In the lab, BaPbO3 (C2/m) shows a volume of 15.47 Å³/atom (diffraction).
Task: estimate the PBE result for cubic BaPbO3.
Answer: volume 16.4 Å³ per atom

Task: estimate the PBEsol result for Y3Au4 (R-3).
Answer: formation energy -0.88 eV per atom

Task: estimate the LDA result for NiAuIn2 (P2/m).
Answer: density of states within about 0.4 eV of the Fermi level 0.374 states/eV per atom

Q: What does PET-OMat-S (machine-learned potential) give for PdCoTe2Se2 (P2/m, #10)?
A: The shear modulus (Hill average) is 16.14 GPa and the Young's modulus (Hill average) is 43.13 GPa.

Task: estimate the LDA result for rock-salt SrTe (Fm-3m, #225).
Answer: Poisson's ratio (Hill average) 0.251, longitudinal speed of sound in a polycrystal 3.710 km/s, transverse speed of sound in a polycrystal 2.139 km/s and elastic Debye temperature 216.4 K

Q: What does LDA give for Cu4InGa3O8 (C2/m, #12) (-1.6% biaxial strain in the (001) plane)?
A: The lattice constant a is 22.83 Å, the lattice constant b is 2.963 Å, the lattice constant c is 5.305 Å, the density is 6.650 g/cm³, the mean distance to the nearest neighbour is 1.848 Å and the shortest distance from Cu to its first shell of neighbours is 1.792 Å.

Task: estimate the WC result for Ni2AgCu (Fm-3m, #225).
Answer: magnetic moment 0.07 μB per atom

Task: estimate the LDA result for Nb2W2Mo (C2/m, #12) (-1% biaxial strain in the (001) plane).
Answer: volume 15.9 Å³ per atom

Q: What does PBE give for a sheet of RhO2 (-2% biaxial strain in its plane)?
A: The density of states within about 0.2 eV of the Fermi level is 1.007 states/eV per atom, the energy relative to the unstrained cell is 13.04 meV/atom and the mean in-plane stress, positive in tension is -3.843 N/m.

Task: estimate the r²SCAN result for AgAl3 (P-6m2, #187) (remark: without LO-TO splitting).
Answer: highest zone-center phonon 327 cm⁻¹

When unstrained Se (P3221) is measured, the smallest direct gap is 1.95 eV (at an unstated temperature).
Task: estimate the HSE06 result for Se (P3121, #152) (-2% biaxial strain in the (0001) plane).
Answer: calculated smallest direct gap 0.923 eV

Task: estimate the LDA result for In2TaNbO8 (I-4m2).
Answer: volume 11.9 Å³ per atom